First-principles data

crystal & symmetry & case & method & remark & volume per atom [Å^3/atom] & measured \\
\hline
Pt4Pb7Sb & R3 & - & GGA-PBE & - & 26.2 & - \\
CsCl-type AuTi & - & - & GGA-PBEsol & - & 16.8 & volume = 17.23 Å³/atom (diffraction) \\
rock-salt stannous selenide & Fm3̄m & - & r²SCAN & - & 27.1 & volume = 27.27 Å³/atom (diffraction) \\
monoclinic PtPdCo₂ & C2/m & - & MACE-MPA-0 (machine-learned potential) & - & 13.6 & - \\
K2MnS2 & Ibam & - & r²SCAN & not the ground state & 27.3 & volume = 27.06 Å³/atom (diffraction) \\
monoclinic ordered Hf₀.₂₅Ti₀.₇₅O₂ & P2/c & ordered, space group P2/c, 50% unlike pairs & SevenNet-0+D3(BJ) (machine-learned potential) & - & 12.2 & - \\
alpha-NaOH & Cmcm & - & GGA-PBEsol & - & 10.3 & NaOH (P21/m): volume = 10.98 Å³/atom (diffraction) \\
rhombohedral Mg₂TiSiO₆ & R3 & - & GGA-PBE & - & 9.7 & - \\
Fe5Co4Pd & P4/mmm & +2% biaxial strain in the (001) plane & CHGNet 0.3.0 (machine-learned potential) & - & 11.9 & - \\
Zn3STe2 & C222 & - & Stillinger-Weber (force field) & - & 25.5 & - \\
orthorhombic VWC & Pmn2₁ & -0.8% [100] uniaxial strain & GGA-PBE & - & 11.7 & - \\
monoclinic yttrium orthotantalate & C2/m & - & MACE-MPA-0 (machine-learned potential) & - & 15.7 & YTaO4 (P2/c): volume = 12.22 Å³/atom (diffraction) \\
tetragonal PbTi₂SnO₆ & P4/mmm & - & GGA-PBEsol & - & 11.9 & - \\
sellaite (magnesium difluoride) & - & Pnnm before geometry optimization & SevenNet-l3i5 (machine-learned potential) & - & 11.3 & volume = 10.87 Å³/atom (diffraction) \\
orthorhombic copper iron tin sulphide & Fmm2 & biaxial ε∥ = +4.5%, (100) plane & LDA & - & 19.2 & unstrained Cu2FeSnS4 (P-42m): volume = 19.84 Å³/atom (diffraction) \\
cubic ordered Ba₀.₅Sr₀.₅TiO₃ & Fm3̄m & biaxial ε∥ = -1.5%, (001) plane & LDA & - & 11.7 & - \\
monoclinic C₂Si₃ & Cm & -2.4% [100] uniaxial strain & MACE-MPA-0 (machine-learned potential) & - & 11.9 & - \\
rhombohedral ordered Ga₀.₅Al₀.₅As & R3m & - & GGA-PBEsol & - & 22.8 & - \\
rhombohedral ordered CuSn₀.₅Si₀.₂₅Ge₀.₂₅O₃ & R3 & - & r2SCAN+rVV10 & - & 9.9 & - \\
cubic Cs₂KInI₆ & Fm3̄m & biaxial ε∥ = +2.4%, (001) plane & r²SCAN & - & 50.8 & - \\
rhombohedral ordered In₀.₄Al₀.₆Sb₀.₄As₀.₆ & R3m & - & MACE-MPA-0 (machine-learned potential) & - & 28.1 & - \\
ThCu2Sn2 & P4/nmm & -2% biaxial strain in the (001) plane & GGA-PBEsol & - & 19.9 & - \\
rutile-type tungsten(IV) oxide & - & biaxial ε∥ = -0.8%, (001) plane & GGA-PBEsol & - & 10.9 & unstrained WO2 (P21/c): volume = 11.09 Å³/atom (diffraction) \\
orthorhombic BaPbSn₂O₆ & Pmm2 & biaxial ε∥ = -1%, (100) plane & GGA-PBE & - & 14.3 & - \\
high quartz (silicon(IV) oxide) & - & - & LDA & - & 13.4 & volume = 13.23 Å³/atom (diffraction) \\
NaCl-type barium monoselenide & - & biaxial ε∥ = -0.75%, (001) plane & r2SCAN+D3(BJ) & - & 35.9 & unstrained BaSe (Fm-3m): volume = 35.94 Å³/atom (diffraction) \\
cubic Ta₃Ni₂Si & Fd3̄m & - & GGA-PBE & - & 14.6 & - \\
cubic sodium lanthanum titanate & Fm3̄m & - & r²SCAN & - & 11.6 & - \\
triclinic Li₂CuW₂O₈ & P1̄ & -1.5% [100] uniaxial strain & PET-OMat-S (machine-learned potential) & - & 11.2 & unstrained Li2CuW2O8 (P-1): volume = 10.64 Å³/atom (diffraction) \\
trigonal ordered ZnS₀.₂₅Se₀.₂₅Te₀.₅ & P3m1 & - & GGA-PBEsol & - & 24.2 & - \\
In2Ga2SeTe3 & Fmm2 & at 4.5 GPa & GGA-PBE & - & 26.1 & - \\
orthorhombic Mn₃AuZn₂ & Cmmm & -1.6% [001] uniaxial strain & GGA-PBEsol & - & 13.8 & - \\